[hybrid DFT (HSE06)] cubic V₄GaSe₈: computed band-gap energy = 0.9 eV; vs experiment: band gap = 0.17 eV (cubic lacunar spinel, single crystal, 300 K, infrared reflectivity)
[vdW-DF-cx] 1T-VSe2 (P-3m1): C33 = 43.7 GPa, C44 = 20.2 GPa, C66 = 57.8 GPa
[vdW-DF-cx] tetragonal MnNa₂Ge₂Se₆ (I4/mcm, tetragonal): spin magnetic moment of Mn = 4.09 μB
[DFT (r2SCAN)] alpha-BeO, at the r2SCAN+D4 geometry: electronic contribution to the dielectric constant = 2.95; vs experiment: electronic permittivity = 2.95 (square of refractive index)